Formula; Space group; System; Method; Result; experimental value
ordered Mg0.5Zn0.5O; Cm, monoclinic; +3% (001) biaxial strain; HSE06@PBE; calculated band gap Eg 3.52 eV; Mg0.5Zn0.5O (alloy, P63mc): band gap = 4.5 eV (film)
ordered In0.5Ga1.5O3; Cm, monoclinic; +4.5% (010) biaxial strain; MACE-MPA-0 (machine-learned potential); "elastic strain energy 37.20 meV atom⁻¹; half-trace of the in-plane stress tensor (compression negative) 10.52 GPa"; -
In2GeSiO7; Cm; -3% biaxial strain in the (001) plane, other dimensions held; DFT-PBEsol; calculated band gap Eg 2.69 eV; -
B2NP; P3m1, trigonal; -; DFT-r2SCAN; directional harmonic mean hole mass ⟨1/mh*⟩⁻¹ 0.316 m_e; -